Simulation summary

Calculations on rhombohedral Ag5 Pd1 Sn2 (R3m) with r²SCAN yield a calculated bandgap energy of 0.00 eV.

Calculations on rhombohedral Cu1 Ru1 Zn2 (R-3m) with r²SCAN yield a cell volume per atom of 13.2 Å3/atom.

With HSE06, we obtain for orthorhombic Mg2 Pb1 Se2 Te1 (Cmc21) a calculated direct band gap of 2.470 eV and a hole effective mass (harmonic mean over directions) of 0.897 m_e.

Calculations on trigonal C1 N4 Ta3 Zr2 (P3m1) (lattice parameters set to Ta3Nb2CN4 values) with PBEsol yield a N(E) within ~0.2 eV of E_F of 0.466 states/eV per atom.

With HSE06, we obtain for chalcopyrite CdSnAs2 (I-42d) (under biaxial strain of +1.5% in the (110) plane) a calculated bandgap energy of 0.19 eV. When unstrained CdSnAs2 (I-42d) is measured, the band gap is 0.22 eV (polycrystal, 98% dense, thermal activation of high-temperature resistivity).

Calculations on orthorhombic Ge1 Pb2 Te4 Zn1 (Cmmm) with PBEsol yield a N(E) within ~0.2 eV of E_F of 0.211 states/eV per atom.

Calculations on Ta3Co4Al (P4/mmm) with SCAN yield a N(E) within ~0.2 eV of E_F of 0.548 states/eV per atom.

With HISS, we obtain for monoclinic Mn1 O8 Ta3 (Cm) (remark: not the ground state) a calculated bandgap energy of 0.00 eV.

Calculations on tetragonal Be2 S1 Se4 Zn3 (I-4m2) with LDA (remark: doubtful: it includes the strain energy of another functional's geometry) yield a formation energy of -0.74 eV per atom.

Calculations on NaCl-type InTe with MACE-MPA-0 (machine-learned potential) yield a polycrystalline longitudinal sound velocity of 2.942 km s⁻¹, a transverse acoustic velocity v_T in polycrystalline form of 1.524 km s⁻¹ and a Debye temperature derived from elastic moduli of 161.4 K. In experiments on InTe (I4/mcm), the Debye temperature is 169 K (single crystal, calorimetric, T^3 term of the specific heat).

Calculations on alpha-CF4 (C2/c) (pressurized to 1 GPa) with r2SCAN+D3(BJ) (remark: doubtful) yield a hole effective mass (harmonic mean over directions) of 6.712 m_e.

Calculations on tetragonal Cu4 Lu1 (I4/m) with r²SCAN yield a formation energy of -0.13 eV per atom.

Calculations on orthorhombic Au1 In1 Mg2 S4 (Pmm2) with PBE0 yield a calculated bandgap energy of 1.79 eV.

With MACE-MPA-0+D3(BJ) (machine-learned potential), we obtain for trigonal Ir1 Na1 S2 (P-3m1) a bulk elastic modulus of 61 GPa.

With PBEsol, we obtain for monoclinic P1 Sb1 Si1 Zn1 (Cc) (remark: without LO-TO splitting) a highest-frequency Γ mode without LO–TO splitting of 458 1/cm.

With r2SCAN+D3(BJ), we obtain for monoclinic C7H5As (Pc) a calculated bandgap energy of 2.47 eV.

With HSE06, we obtain for U3O8 (Cmmm) (+0.75% biaxial strain in the (010) plane) a net spin moment of 0.18 Bohr magnetons per atom.

Calculations on cubic Ba2 Hg1 Mo1 O6 (Fm-3m) with PBEsol (remark: doubtful: two programs disagree under PBEsol) yield a median of the optical transition energies of 5.904 eV.

With r²SCAN, we obtain for Ba4GaTaO8 (Cmmm) a cell volume per atom of 15.7 Å3/atom.

Calculations on AgCu2SnSe4 (I-42m) with r²SCAN yield an a of 5.794 angstrom, a c-axis lattice parameter of 11.39 angstrom, a theoretical density of 5.818 g/cc and a ⟨d_NN⟩ of 2.451 angstrom.

With r²SCAN, we obtain for tetragonal Cs1 Nb1 O3 (P4mm) (remark: doubtful) a hole effective mass (harmonic mean over directions) of 1.589 m_e.

With HSE06, we obtain for Ti2Ru5 (R-3m) a formation energy of -0.05 eV per atom.

With HSE06, we obtain for hexagonal Cr1 Sb2 Zr6 (P-62m) a bulk elastic modulus of 119 GPa.

With r²SCAN, we obtain for trigonal Cd1 Ge2 S2 Te1 (P-3m1) a hole effective mass (harmonic mean over directions) of 0.580 m_e.